{"compound": "NaSc(SeO₃)₂", "space_group": "Pnma, No. 62", "method": "BLYP", "formation energy [eV/atom]": -1.75}
{"compound": "BaFeF₄", "space_group": "Cmc2₁, No. 36", "method": "r²SCAN+D4", "m_spin(Fe) [μ_B]": 3.36, "experiment": "ordered moment = 4.2 μB (for Fe)"}
{"compound": "Zn3P2S8", "space_group": "P-4n2", "method": "r²SCAN", "atomisation energy per atom [eV/atom]": 3.26}
{"compound": "cubic perovskite CsCaCl₃", "space_group": "Pm3̄m, No. 221", "method": "PBEsol", "a-axis lattice constant [Å]": 5.349, "experiment": "a = 5.396 Å (perovskite)"}
{"compound": "rutile-type MnF₂", "method": "MS2", "remark": "without LO-TO splitting", "highest phonon wavenumber at q = 0 (without LO–TO splitting) [cm⁻¹]": 465, "experiment": "highest zone-centre phonon = 480.5 cm⁻¹ (rutile, antiferromagnetic, 5 K, Raman scattering)"}
{"compound": "InSb", "method": "r²SCAN", "polycrystalline Young's modulus E [GPa]": 57.3, "aggregate Poisson's ratio": 0.276, "single-crystal elastic constant C11 [GPa]": 62.7, "single-crystal elastic constant C12 [GPa]": 32.8, "single-crystal elastic constant C13 [GPa]": 32.8, "single-crystal elastic constant C33 [GPa]": 62.7, "experiment": "Young's modulus = 61.9 GPa (zincblende, isotropic polycrystal average), Poisson's ratio = 0.27 (sphalerite), C11 = 66.7 GPa (cubic, single crystal), C12 = 38 GPa"}
{"compound": "omeiite (OsAs₂)", "space_group": "Pnnm, No. 58", "method": "B3LYP", "atomic volume [Å^3/atom]": 17.7, "experiment": "volume = 16.82 Å³/atom (diffraction)"}
{"compound": "CsHoZnTe3", "space_group": "Cmcm", "method": "PBE", "a-axis lattice constant [Å]": 4.424, "unit-cell parameter c [Å]": 11.696, "experiment": "a = 4.376, b = 16.721, c = 11.582 Å (153 K, X-ray diffraction, on the paper's own axes)"}
{"compound": "EuF3", "space_group": "Pnma", "method": "MACE-MPA-0 (a learned potential that was trained on PBE), at its own relaxed structure and not DFT's", "formation energy [eV/atom]": -3.46, "experiment": "formation enthalpy = -1584 kJ/mol"}
{"compound": "cubic GeTe", "method": "HSE06, corrected for spin-orbit coupling", "calculated band gap [eV]": 0.30, "experiment": "GeTe (R3m): optical gap = 0.8 eV (crystalline, approximate absorption edge, probably Burstein-shifted above the true gap)"}
{"compound": "KCu₃S₂", "space_group": "C2/m, No. 12", "method": "optB88-vdW", "a-axis lattice constant [Å]": 14.652, "b [Å]": 3.911, "unit-cell parameter c [Å]": 8.250, "interaxial angle β [°]": 113.58, "experiment": "a = 14.773, b = 3.946, c = 8.182 Å (single crystal, X-ray diffraction, on the paper's own axes)"}
{"compound": "B2 CoAl", "space_group": "Pm-3m", "method": "PBEsol", "atomic volume [Å^3/atom]": 11.2}
{"compound": "cubic BaTiO3", "space_group": "Pm-3m", "method": "optB86b-vdW", "B0 [GPa]": 174, "experiment": "bulk modulus = 200 GPa (cubic perovskite)"}
{"compound": "NaCl-type KBr", "method": "B3LYP", "highest Γ phonon frequency (with NAC) [cm⁻¹]": 152, "zone-center LO phonon frequency [cm⁻¹]": 152, "experiment": "zone-centre LO phonon = 163 cm⁻¹ (rock-salt, single crystal, from assignment of second-order Raman spectra)"}
{"compound": "wurtzite BeO", "space_group": "P63mc", "method": "AM05", "longitudinal acoustic velocity (vL) [km s⁻¹]": 11.8, "transverse elastic wave velocity [km s⁻¹]": 7.15, "Debye temperature (ΘD) [K]": 1234, "experiment": "longitudinal speed of sound = 12.16 km/s (298 K), transverse speed of sound = 7.3 km/s, Debye temperature = 1173 K"}
{"compound": "Sr₂(VO)₃(SeO₃)₅", "space_group": "Pnma, No. 62", "method": "HSEsol", "formation energy [eV/atom]": -1.84}
{"compound": "rutile GeO2", "space_group": "P42/mnm", "method": "AM05", "single-crystal elastic constant C33 [GPa]": 537, "single-crystal elastic constant C44 [GPa]": 142, "single-crystal elastic constant C66 [GPa]": 238, "experiment": "C33 = 599.4 GPa (rutile structure, 298 K), C44 = 161.5 GPa (rutile structure, 298 K), C66 = 258.4 GPa (rutile structure, 298 K)"}
{"compound": "olivine-type BeAl₂O₄", "method": "HSE06+D3", "remark": "of the electrons alone, at long wavelengths", "index of refraction": 1.72, "birefringence": 0.00502, "experiment": "refractive index = 1.74 (chrysoberyl, at 589 nm, birefringent), size of the birefringence = 0.009 (chrysoberyl, single crystal, approximate)"}
{"compound": "eta-TiNi₃", "method": "r²SCAN+D4", "atomic volume [Å^3/atom]": 11.3, "experiment": "volume = 11.67 Å³/atom (diffraction)"}
{"compound": "wurtzite CdSe", "space_group": "P6₃mc, No. 186", "method": "PBE+D3", "a-axis lattice constant [Å]": 4.322, "unit-cell parameter c [Å]": 7.062, "experiment": "a = 4.299, c = 7.011 Å (wurtzite)"}
{"compound": "Ni2TiSn", "space_group": "Fm-3m", "method": "r²SCAN+D3", "formation energy [eV/atom]": -0.46, "experiment": "formation enthalpy = -187 kJ/mol (298 K, direct reaction calorimetry)"}
{"compound": "1T-NiTe₂", "space_group": "P3̄m1, No. 164", "method": "optB88-vdW", "formation energy [eV/atom]": -0.21, "experiment": "formation enthalpy = -21 kcal/mol (298 K)"}
{"compound": "filled skutterudite EuRu₄Sb₁₂", "method": "B3LYP", "atomic volume [Å^3/atom]": 24.9}
{"compound": "rhombohedral CrBr₃", "method": "optB88-vdW", "magnetization M [μB per atom]": 0.75, "experiment": "saturation moment per atom = 0.7725 μB (SQUID magnetometry)"}
{"compound": "Li₂B₄O₇", "space_group": "I4₁cd, No. 110", "method": "PBE0", "atomic volume [Å^3/atom]": 9.2, "experiment": "volume = 8.85 Å³/atom (diffraction)"}
{"compound": "K₂Mo₂O₇", "space_group": "P1̄, No. 2", "method": "revPBE+D3", "high-frequency dielectric constant": 3.19}
{"compound": "Ni₂NbSn", "space_group": "Fm3̄m, No. 225", "method": "HSE06+D3", "atomic volume [Å^3/atom]": 13.8, "experiment": "volume = 14.74 Å³/atom (diffraction)"}
{"compound": "CoSb3", "space_group": "Im-3", "system": "on the r2SCAN structure", "method": "r²SCAN0", "calculated band gap [eV]": 1.45, "experiment": "band gap = 0.23 eV (skutterudite)"}
{"compound": "vulcanite CuTe", "space_group": "Pmmn, No. 59", "method": "PBEsol", "atomic volume [Å^3/atom]": 22.0, "experiment": "volume = 21.37 Å³/atom (diffraction)"}
{"compound": "SrFe12O19", "space_group": "P63/mmc", "method": "HSE06", "atomic volume [Å^3/atom]": 10.8, "experiment": "volume = 10.39 Å³/atom (diffraction)"}
{"compound": "half-Heusler MnNiSb", "space_group": "F4̄3m, No. 216", "method": "PBEsol", "formation energy [eV/atom]": -0.14}
{"compound": "rock-salt LiCl", "method": "PBE", "a-axis lattice constant [Å]": 5.150, "experiment": "a = 5.13 Å (rock-salt (B1), 298 K)"}